According to HSE06, a sheet of YTe2I2 has a calculated bandgap of 1.7 eV.
Experiment gives Lu2Si2O7 (C2/m) a volume of 12.51 Å³/atom (293 K, diffraction). At the PBE level, Lu$_2$Si$_2$O$_7$ (#12) (remark: doubtful) shows an atomic volume of 13 Å3/atom.
According to PBEsol, GeZrO3 (Amm2) (remark: without LO-TO splitting) has a maximum zone-center phonon frequency (no LO-TO splitting) of 621 cm^-1.
At the PBEsol level, CoSi (#194) shows a near-Fermi-level density of states (DOS, window half-width ≈ 0.2 eV) of 0.490 states/eV per atom, an arithmetic mean of the Voigt and Reuss shear moduli of 46.89 GPa, a VRH Young's modulus of 130.4 GPa and an energy relative to the P213 phase of 279.6 meV/atom.
According to PET-OMat-S (machine-learned potential), Nb3VSe6 (P6322) (+1.5% uniaxial strain along [1-100]) has an atomic volume of 21 Å3/atom.
In the lab, unstrained GaAs (F-43m) shows a volume of 22.59 Å³/atom (diffraction). At the GFN1-xTB (tight binding) level, wurtzite GaAs (P63mc) (+0.75% uniaxial strain along [0001]) shows an atomic volume of 24 Å3/atom.
In experiments on BN (hexagonal, P63/mmc), the band gap is 5.97 eV (bulk). At the PBE0 level, w-BN (#186) shows a calculated bandgap of 7.3 eV.
According to GFN1-xTB (tight binding), a sheet of TiSSe (-2.4% biaxial strain in its plane) has a strain energy E$_s$ of 6.386 meV/atom and a mean in-plane stress (σ$_{xx}$ + σ$_{yy}$)/2 (negative in compression) of -1.195 N/m.
At the SevenNet-0+D3(BJ) (machine-learned potential) level, Ba2PbHfO6 (P4/mmm) shows an elastic stiffness coefficient c$_{44}$ of 70.66 GPa.
At the PET-OMat-S (machine-learned potential) level, Pt$_2$GeSi (#31) shows an atomic volume of 16 Å3/atom.
At the HSE06@PBE level, Al3GaP4 (P-43m) (-0.75% uniaxial strain along [001]) shows a calculated bandgap of 2.2 eV.
At the PBEsol level, SiGe$_5$N$_8$ (#6) (-0.5% uniaxial deformation along [010]) shows a lattice constant a of 7.977 Å, a unit cell dimension b of 3.037 Å, a c lattice constant of 7.991 Å, a mass density of 4.979 g/cc, an average nearest-neighbour interatomic distance of 1.804 Å and a shortest Ge nearest-neighbour distance of 1.818 Å.